formula	space group	system	functional	remark	result	lab value
Mg3 O4 Zn1	P4/mmm	-	LAK	doubtful: it includes the strain energy of another functional's geometry	structural energy difference relative to the R-3m form 1.17 meV atom⁻¹	-
SiGe7	P3m1	-3% uniaxial strain along [0001]	PET-OMAD-S (machine-learned potential)	-	strain-induced change in total energy 8.463 meV atom⁻¹; σ<sub>uniaxial</sub> (tensile > 0) -4.069 GPa	-
Al1 P1 S4	I222	biaxial ε<sub>∥</sub> = +2.4%, (001) plane	GW (G0W0@PBE)	-	computed band-gap energy 4.24 eV	-
B8 Cr1 W1	C2/m	biaxial ε<sub>∥</sub> = +1.2%, (001) plane	PBE	-	maximum first-shell B–neighbour separation r<sub>max</sub> 2.312 Å; strain perpendicular to the (001) plane -0.500 %	-
In1 Sb1 Te3	Immm	pressure: 6 GPa	MACE-MPA-0 (machine-learned potential)	-	cell volume per atom 28.4 Å^3/atom	-
SnSi2O6	C2	at 4 GPa	rigid-ion Morse (force field)	-	cell volume per atom 12.9 Å^3/atom	-
Mg2 O6 Si1 Sn1	R3	+3.6% strain applied along the [0001] axis	HSEsol	-	computed band-gap energy 4.95 eV	-
Ge1 Hf1 Si7 Ti7	Pm	pressure: 1.5 GPa	WC	-	density of electronic states g(E) within roughly 0.4 eV on either side of the Fermi level 0.401 states/eV per atom	-
Ge2 Se1 Sn2 Te3	Cm	-	LDA	doubtful	hole eff. mass (directional harmonic avg.) 0.241 m0	-
Hf1 O4 Te1	Cmmm	-	MACE-MPA-0+D3(BJ) (machine-learned potential)	-	lowest zone-center optical phonon frequency (negative if imaginary) -214.5 cm⁻¹	-
Ga1 In1 O6 Y2	R3	-	PBEsol	-	D<sub>calc</sub> 6.027 g cm⁻³; average distance from each atom to its closest neighbor 2.073 Å; unit cell dimension a 5.502 Å; lattice constant c 14.45 Å; mean distance d<sub>avg</sub> of the 6 nearest atoms from the Y site 2.270 Å	-
Al1 As2 In3 N2	Pm	-0.75% strain applied along the [100] axis	SCAN	-	density of electronic states g(E) within roughly 0.2 eV on either side of the Fermi level 0.104 states/eV per atom	-
Cr1 O6 Te1	Pm	-	HSEsol	-	computed direct gap E<sub>g</sub>,dir 2.640 eV	-
Au1 F4 Sb1	Cmmm	-	optB88-vdW	doubtful	hole eff. mass (directional harmonic avg.) 3.842 m0	-
ZrSi3O8	Fmm2	+1.5% biaxial strain in the (100) plane	rigid-ion Morse (force field)	-	strain-induced change in total energy 3.835 meV atom⁻¹; direction-averaged in-plane stress σ<sub>ip</sub> (positive for tension) 1.966 GPa	-
BaSrTi2O6	Amm2	+2.4% biaxial strain in the (001) plane, other dimensions held	r²SCAN	-	lowest zone-center optical phonon frequency (negative if imaginary) -202.8 cm⁻¹	-
La1 Ru3 Si2	P6/mmm	P6/mmm symmetry prior to optimization	LDA	doubtful: it includes the strain energy of another functional's geometry	E<sub>f</sub> -0.63 eV atom⁻¹	-
NiAs-type PtSn	-	-	PBE	-	cell volume per atom 21.2 Å^3/atom	volume 19.78 Å³/atom (diffraction)
MgHgSe2	P3m1	-1.5% uniaxial strain along [1-100]	PBEsol	-	unit cell dimension a 4.252 Å; lattice constant c 6.941 Å; D<sub>calc</sub> 5.785 g cm⁻³; average distance from each atom to its closest neighbor 2.595 Å; shortest Se nearest-neighbour distance 2.574 Å; maximum first-shell Se–neighbour separation r<sub>max</sub> 2.656 Å	-
Hg4 S3 Se1	P3m1	-	r²SCAN	doubtful	G<sub>VRH</sub> 13.61 GPa; isotropic Young's modulus in the Voigt–Reuss–Hill (VRH) scheme 37.76 GPa; elastic stiffness c11 74.67 GPa; elastic stiffness c12 50.91 GPa; elastic stiffness c13 41.06 GPa; elastic stiffness c33 86.91 GPa	-
Ge2 Pb1 Te3	P-3m1	-	PBE	-	elastic-constant Debye temperature T<sub>D</sub> 236.7 K	-
C1 Li6 Se1	P-6m2	pressure: 6 GPa	PBEsol	doubtful	lattice constant c 6.992 Å	-
LiBaP	P-62m	+1.6% biaxial strain in the (0001) plane	PBEsol	without LO-TO splitting	highest-frequency Γ mode without LO–TO splitting 284 cm⁻¹	-
rhombohedral B4C	R-3m	-	HSE06	-	computed direct gap E<sub>g</sub>,dir 2.574 eV	band gap 2.0 eV (icosahedral)
Te1 Zn1	R3m	-	bond-order (force field)	-	elastic-constant Debye temperature T<sub>D</sub> 210.0 K	Te1 Zn1 (zincblende, F-43m): Debye temperature 223 K (from elastic constants, low-temperature limit)
MgZn2O3	P-3m1	at 12 GPa	PBE+D4	-	total (electronic + ionic) dielectric constant 15.5	-
Nb2 Ni1 S5	Cmcm	biaxial ε<sub>∥</sub> = -2.25%, (010) plane	PBE+D3(BJ)	-	maximum first-shell Nb–neighbour separation r<sub>max</sub> 2.717 Å; strain perpendicular to the (010) plane 1.662 %	-
Ag2 Bi1	P6/mmm	-	PET-OMAD-S (machine-learned potential)	-	elastic stiffness c44 13.05 GPa; ν (Hill average) 0.394; longitudinal sound velocity v<sub>l</sub> (polycrystalline) 3.089 km s⁻¹; S-wave velocity of the polycrystalline material 1.294 km s⁻¹; elastic-constant Debye temperature T<sub>D</sub> 157.2 K	-
Cr1 Cu1 Fe1 Ga1	P4mm	pressure: 16 GPa	LDA	-	density of electronic states g(E) within roughly 0.4 eV on either side of the Fermi level 0.991 states/eV per atom; largest on-site spin moment 2.145 μB	-
Ag2GaFeTe4	I-4	-	LDA	-	density of electronic states g(E) within roughly 0.2 eV on either side of the Fermi level 0.682 states/eV per atom; spin polarization near the Fermi level -13.99 %; largest on-site spin moment 2.540 μB	-
Cu1 Sb1 Te2	P-4m2	-	SevenNet-0 (machine-learned potential)	-	cell volume per atom 33.1 Å^3/atom	-
GeZn2PSb	P4mm	at 6 GPa	PBE	-	volume change -9.989 %	-